Computed values

PBE0 run on rocksalt common salt finished: electronic permittivity = 2.37 [lab value: electronic permittivity 2.25 (cubic)]
hybrid DFT (HSE06) run on distorted inverse spinel lithium copper vanadate, geometry: r2SCAN (remark: on the structure from r²SCAN) finished: electronic permittivity = 4.23
DFT (PBEsol) run on wurtzite cadmium monosulfide finished: electronic permittivity = 6.26 [lab value: electronic permittivity 5.26]
r²SCAN with independent particles and HSE06's gap run on chrysoberyl (beryllium aluminium oxide), geometry: r2SCAN finished: electronic permittivity = 2.86
PBE0 run on BeAlSiO5H (space group P21/c) finished: electronic permittivity = 2.69
DFT-LDA run on stibnite Sb2S3 (space group Pnma) finished: electronic permittivity = 16.5 [lab value: electronic permittivity 7.2 (in the basal plane, 320 K, infrared reflectance)]
DFT (PBEsol) run on NaCl-type lithium bromide, geometry: r2SCAN (remark: on the structure from r²SCAN) finished: electronic permittivity = 3.50 [lab value: electronic permittivity 3.2 (square of refractive index)]
DFT-LDA run on Bi4Ge3O12 (bismuth orthogermanate) (space group I-43d) finished: electronic permittivity = 4.70 [lab value: electronic permittivity 4.33 (at room temperature, by infrared reflectivity, on a single crystal)]
r²SCAN+rVV10 with independent particles and G0W0's gap run on α-SnS (space group Pnma), on the r2SCAN+rVV10 structure finished: electronic permittivity = 11.6 [lab value: electronic permittivity 14 (single crystal, along c, 300 K, oscillator fit to polarised far-infrared reflectivity)]
r²SCAN0 run on rock-salt CsF (space group Fm-3m) finished: electronic permittivity = 2.20 [lab value: electronic permittivity 2.16]
r²SCAN+D3 run on MgGa2S4 (space group C2/c) finished: electronic permittivity = 5.22
DFT-LDA run on β-cadmium diphosphide finished: electronic permittivity = 10.4 [lab value: CdP2 (tetragonal): electronic permittivity 7.7 (single crystal, along c, 300 K, infrared reflectivity oscillator fit)]
B3LYP run on CaV2O6 (calcium metavanadate) (space group C2/m) (remark: it relaxed far from the starting structure) finished: electronic permittivity = 3.31
revPBE run on Li2SO4·H2O (space group P21) finished: electronic permittivity = 2.15
DFT (PBE) run on B1 potassium iodide finished: electronic permittivity = 2.80 [lab value: electronic permittivity 2.69 (NaCl type)]
B3LYP run on orthorhombic germanium(II) selenide (remark: it relaxed far from the starting structure) finished: electronic permittivity = 7.08
r²SCAN0 run on alpha-cuprous azide finished: electronic permittivity = 3.80
DFT (r2SCAN) run on Y3Al5O12 garnet, structure from r2SCAN with the rVV10 vdW correction finished: electronic permittivity = 3.40 [lab value: electronic permittivity 3.5 (garnet)]
BLYP run on Y3Fe5O12 garnet finished: electronic permittivity = 9.54 [lab value: electronic permittivity 4.84 (garnet)]
HSEsol run on In2Te3 (indium sesquitelluride) (space group Imm2) finished: electronic permittivity = 8.79
PBE0 run on Bi4O3(BO3)2 (space group P21/c) finished: electronic permittivity = 4.63
DFT (PBE) run on Ag6Mo10O33 (space group P-1) (remark: it relaxed far from the starting structure) finished: electronic permittivity = 4.94
DFT (PBE) run on rocksalt rubidium fluoride (space group Fm-3m) finished: electronic permittivity = 2.06 [lab value: electronic permittivity 1.9 (NaCl type, infrared reflectivity oscillator fit)]
HSEsol run on rhombohedral potassium iodate (space group R3m) finished: electronic permittivity = 3.32
HSE06+D3 run on NaClO3 (sodium chlorate) (space group P213) finished: electronic permittivity = 2.26 [lab value: electronic permittivity 2.26 (square of refractive index, labelled sodium D line)]
r²SCAN0 run on rocksalt rubidium chloride (space group Fm-3m) finished: electronic permittivity = 2.19 [lab value: electronic permittivity 2.19 (rock-salt, square of optical refractive index)]
r²SCANh run on 3R-copper aluminum dioxide finished: electronic permittivity = 4.83 [lab value: electronic permittivity 5.1 (single crystal, in the basal plane, fit to refractive-index dispersion from interference fringes)]
DFT (r2SCAN) run on double perovskite NbInCa2O6 finished: electronic permittivity = 4.39
revPBE+D3 run on chalcopyrite zinc silicon diphosphide finished: electronic permittivity = 10.3 [lab value: electronic permittivity 9.68 (along c, 300 K, infrared reflectivity)]
PBE+U run on perovskite rubidium trifluoromanganate (space group Pm-3m) finished: electronic permittivity = 2.36 [lab value: electronic permittivity 2.09 (single crystal, infrared reflectivity at room temperature)]
RPBE run on Sr(NO3)2 (strontium dinitrate) (space group Pa-3) finished: electronic permittivity = 2.34 [lab value: electronic permittivity 2.46]
r²SCAN0 run on perovskite neodymium scandium oxide finished: electronic permittivity = 4.05